When Janus SnSSe in P3m1 (ε_biax = +1% in the (0001) plane, all other strains zero) is calculated with GW (G0W0@PBE), the calculated Eg^dir is 1.598 eV.

We ran HSE06 on CuAlTe2 in I-42d and found that its calculated Eg^dir is 2.123 eV. Experiment gives it a band gap of 2.06 eV (chalcopyrite, 300 K).

We ran HSEsol on α-germanium(II) selenide in Pnma and found that its calculated Eg^dir is 1.439 eV. In the lab, it shows a smallest direct gap of 1.15 eV (single crystal, room-temperature absorption).

When rhombohedral Mg2GeHfO6 in R3 is calculated with r²SCAN, the calculated Eg^dir is 4.834 eV.